Computed values

MgCr4 (P-1, #2) by DFT-PBEsol => average volume per atom 12.3 Å^3/atom
Al2CaS4 (R-3m, #166), [1-100]–[0001] shear strain: +3% by HSE06+D3 => theoretical band gap E_g 2.78 eV; vs experiment: unstrained Al2CaS4 (Fddd): band gap 4.83 eV (single crystal, 13 K, optical absorption)